When CdFrCl3 [Pm-3m] is calculated with PET-MAD-S 1.6+D3(BJ) (machine-learned potential), the V/N is 28.7 Å³ per atom.
When Ti3GeO8 [Pmmm] is calculated with BEEF-vdW, the V/N is 10.6 Å³ per atom.
When ZnNi4Sb [C2/m] is calculated with MACE-MPA-0 (machine-learned potential), the V/N is 12.7 Å³ per atom.
When YNiZn4 [R3m] is calculated with DFT (r2SCAN), the V/N is 15.6 Å³ per atom.
When Ge3Si2 [R-3m] (+4.5% biaxial strain in the (0001) plane) is calculated with hybrid DFT (HSE06), the V/N is 23.4 Å³ per atom.
In the lab, Hf3N4 (I-43d) shows a volume of 10.75 Å³/atom (diffraction). We ran DFT (r2SCAN) on spinel Hf3N4 and found that its V/N is 13.2 Å³ per atom.
When Pt5Ru [Cmmm] is calculated with MACE-MPA-0 (machine-learned potential), the V/N is 15.3 Å³ per atom.
When PtCr2 [Fd-3m] is calculated with DFT-PBEsol, the V/N is 12.4 Å³ per atom.